Computed values

1. Rb2SeCl3I3 (space group R3m), at 6 GPa: SevenNet-0 (machine-learned potential) atomic volume 28.3 Å³/atom
2. TaNb2C3 (space group #12): DFT-PBEsol atomic volume 11.0 Å³/atom
3. spinel magnesium ferrite: rigid-ion Morse (force field) (remark: not the ground state) atomic volume 10.3 Å³/atom [experimental value: volume = 10.43 Å³/atom (diffraction)]
4. Gd3PtAu2In (space group Pnma): PBE+U atomic volume 23.9 Å³/atom